DFT (PBE) gives Pb3HgS2Te2 (P4/mmm, #123) an average volume per atom of 30.6 Å³ per atom.
DFT (PBEsol) gives ScCu2AlO4 (C2/m) (+1.5% biaxial strain in the (001) plane, other dimensions held) a mean NN distance of 1.896 angstrom, a minimum distance from Al to its nearest neighbors of 1.914 angstrom and a distance from Al to its farthest first-shell neighbor of 1.988 angstrom.
r2SCAN meta-GGA predicts that InLiSe (P4/mmm, #123) has an electronic density of states near the Fermi level (within about 0.2 eV) of 0.322 states/eV per atom and a mean Fermi velocity ⟨vF⟩ of 7.218 10⁵ m/s.
mBJ gives bismuth antimonate (Cmmm, #65) (in the unit cell of BiVO4) a direction-averaged hole mass mh (harmonic mean) of 0.790 m0.
r2SCAN meta-GGA gives Ga3N2P (P3m1, #156) an electronic density of states near the Fermi level (within about 0.4 eV) of 0.053 states/eV per atom.
PBE+D3(BJ) predicts that potassium iodide (P63/mmc, #194) (at 2 GPa) has an average volume per atom of 38.3 Å³ per atom. Experimentally, KI (Fm-3m) at ambient pressure has a volume of 43.78 Å³/atom (diffraction).
DFT (PBEsol) gives TaSiC2 (P63mc, #186) (under +3.6% shear between [1-100] and [11-20]) an electronic density of states near the Fermi level (within about 0.2 eV) of 0.360 states/eV per atom, an elastic strain energy of 6.542 meV/atom and a tangential stress of 4.774 GPa.
GFN1-xTB (tight binding) predicts that wurtzite BP (P63mc) (-3% uniaxial strain along [11-20]) (remark: without LO-TO splitting) has an ω_max(Γ) of 819 cm⁻¹. Experiment gives unstrained BP (zinc blende, F-43m) a highest zone-centre phonon of 794 cm⁻¹ (300 K, Raman scattering).
DFT (PBE) predicts that KBiTi2O6 (Pmm2) (on the lattice of KBiHf2O6) has an electron band mass of 1.96 m0.
DFT (PBEsol) predicts that ordered Mn3Ga0.5Al0.5 (Cmmm, #65) (+2.4% biaxial strain in (001), no Poisson relaxation) has an electronic density of states near the Fermi level (within about 0.2 eV) of 0.886 states/eV per atom, a spin polarisation near the Fermi level of -52.32 %, a maximum atom-resolved spin moment of 2.720 μ_B and a mean biaxial stress (tension positive) of 7.635 GPa.
SevenNet-l3i5 (machine-learned potential) predicts that SrAg2 (Imma) (+1% biaxial strain in the (001) plane) has an average volume per atom of 26.8 Å³ per atom. As measured, unstrained SrAg2 (Imma) has a volume of 25.57 Å³/atom (diffraction).
AM05 predicts that zirconium(III) nitride (P63/mmc, #194) (uniaxially strained by +1.5% along [11-20], zero transverse strain) (remark: doubtful) has a mean Fermi velocity ⟨vF⟩ of 4.732 10⁵ m/s.
DFT (PBE) predicts that SrCa6Ge (P4/mmm, #123) (remark: doubtful: it includes the strain energy of another functional's geometry) has a formation energy of -0.07 eV per atom.
DFT (PBE) gives ordered Hf0.75Zr0.25O2 (Pmm2, #25) ((001)-plane biaxial strain: -0.8%) a theoretical Eg (direct) of 4.551 eV.
PET-OMat-S (machine-learned potential) gives WNbMo2 (C2/m, #12) a K0 of 243 GPa.
r2SCAN meta-GGA gives ordered In0.5Al0.5Sb (P-4m2, #115) (+0.8% uniaxial strain parallel to [001]) (remark: without LO-TO splitting) an ω_max(Γ) of 312 cm⁻¹.
PBE+U predicts that Na5EuNbAs4 (Cc, #9) has a unit-cell edge length a of 9.570 angstrom, a lattice constant b of 16.59 angstrom, a c-axis lattice parameter of 7.544 angstrom and a β (conventional cell) of 90.80 degrees.
DFT (PBEsol) predicts that TaCo2Al (P4/mmm, #123) (ferromagnetic order) has a net magnetization of 0.33 Bohr magnetons per atom. Experiment gives TaCo2Al (Fm-3m) a saturation moment per atom of 0.375 μB.
LAK gives ordered Mg0.5Cd0.25Zn0.25Se (P4/mmm, #123) ((110)-plane biaxial strain: -2.25%) (remark: doubtful) an electronic density of states near the Fermi level (within about 0.2 eV) of 0.043 states/eV per atom.
DFT (PBE) gives ordered Hg0.8Zn0.2S (R3m, #160) ((10-10)-plane biaxial strain: -2.4%) a strain along the (10-10) plane normal of 2.679 %.
PET-OMAD-S+D3(BJ) (machine-learned potential) gives BaPbTi2O6 (Fm-3m) an average volume per atom of 12.1 Å³ per atom.
DFT-LDA gives rock-salt scandium monoantimonide an electronic density of states near the Fermi level (within about 0.2 eV) of 0.184 states/eV per atom, a mean Fermi velocity ⟨vF⟩ of 6.956 10⁵ m/s, a shear modulus (VRH average) of 40.69 GPa, a VRH-averaged elastic modulus E of 104.1 GPa, an elastic stiffness coefficient c11 of 186.3 GPa and an elastic stiffness coefficient c12 of 24.36 GPa.
DFT-LDA gives ScMn2AlAs (I4mm, #107) (ferromagnetic order) an average volume per atom of 14.7 Å³ per atom.
DFT (PBE) predicts that Pb5C3Ge2 (R3m, #160) (at 1 GPa) has a unit-cell edge length a of 3.746 angstrom, a c-axis lattice parameter of 57.97 angstrom, a density of 8.606 g/cm3, a mean NN distance of 2.479 angstrom, a minimum distance from Pb to its nearest neighbors of 2.302 angstrom and a distance from Pb to its farthest first-shell neighbor of 2.956 angstrom.
DFT (PBE) predicts that ordered InTe0.25Se0.375S0.375 (P3m1, #156) (remark: doubtful: it includes the strain energy of another functional's geometry) has a formation energy of -0.43 eV per atom.
DFT (PBE) predicts that Pb2SnTiO6 (R3m) (+2% biaxial strain in the (0001) plane, other dimensions held) has an elastic strain energy of 9.413 meV/atom and a mean biaxial stress (tension positive) of 5.700 GPa.
HSE06 hybrid DFT gives cadmium diiodide (R-3m, #166) a theoretical band-gap energy of 3.13 eV. When CdI2 (P63mc) is measured, the band gap is 3.2 eV (an indirect gap, at an unstated temperature, by optical absorption, on a single crystal).
rigid-ion Morse (force field) gives chromic oxide (R-3c, #167) ((10-10)-plane biaxial strain: -1%) an elastic strain energy of 2.446 meV/atom and a mean biaxial stress (tension positive) of -4.010 GPa.
HSEsol gives a nanosheet of chromic chloride (in the unit cell of CrBr3) a theoretical band-gap energy of 3.74 eV.
PBE+D3(BJ) gives ordered Ga0.5Al0.5Sb (R3m, #160) an average volume per atom of 29.1 Å³ per atom.
DFT (PBE) predicts that FePtB (Cm, #8) has an average volume per atom of 11.1 Å³ per atom.
PET-MAD-S 1.6+D3(BJ) (machine-learned potential) predicts that cubic barium zirconium oxide ((110)-plane biaxial strain: +2.4%) has a lowest zone-centre optic mode frequency (negative when imaginary) of 78.60 cm⁻¹.